Compound	Space group	Case	expt.	Theory	Remark	Volume [Å³ per atom]
CrSi2	P6422	-	volume = 12.02 Å³/atom (diffraction)	DFT-r2SCAN	-	11.6
InSc$_{2}$Y$_{2}$N$_{5}$	C2/m	-	-	DFT-PBE	-	13.2
Se$_{3}$Cl$_{2}$	P2$_{1}$/c	uniaxially strained by +1.2% along [100]	-	PBE+D3(BJ)	-	26.0
PbTaS$_{2}$	P6$_{3}$/mmc	-1.6% (0001) biaxial strain	-	DFT-PBE	-	21.6
NbBiSe$_{4}$	P$\bar{4}$m2	-	-	MACE-MPA-0 (machine-learned potential)	doubtful	24.7
PbTiBa$_{2}$O$_{6}$	Amm2	+1.5% (001) biaxial strain	-	DFT-PBE	-	15.5
fluorite-type Al2Cu	Fm-3m	-1% biaxial strain in the (001) plane	unstrained Al2Cu (I4/mcm): volume = 14.96 Å³/atom (diffraction)	PET-OMAD-S (machine-learned potential)	-	15.5
Cu$_{3}$AgO$_{2}$	R$\bar{3}$m	-	-	DFT-PBEsol	-	13.8
ScZnAlO4	R3m	+1% biaxial strain in the (0001) plane	-	DFT-PBEsol	-	10.9
VMoP$_{2}$I$_{2}$	P$\bar{6}$m2	under 1.5 GPa	-	rev-vdW-DF2	-	22.8
portlandite (CaH$_{2}$O$_{2}$)	-	+1.5% (0001) biaxial strain	unstrained CaH2O2 (P-3m1): volume = 10.96 Å³/atom (diffraction)	PBE+D3(BJ)	-	10.8
Al$_{2}$Ga$_{3}$InAs$_{6}$	P3m1	-1% (11$\bar{2}$0) biaxial strain	-	PET-OMAD-S (machine-learned potential)	-	23.4
AlBN$_{2}$	P$\bar{3}$m1	-	-	PBE+D3(BJ)	-	12.2
ReMoO6	P4/mbm	-	-	DFT-PBEsol	-	13.4
Sn$_{2}$In$_{2}$AuSb	R3m	+2.4% (0001) biaxial strain	-	DFT-PBEsol	-	27.4
Ni$_{2}$CoFe$_{3}$	P4/mmm	+1% (001) biaxial strain	-	SevenNet-0 (machine-learned potential)	-	11.4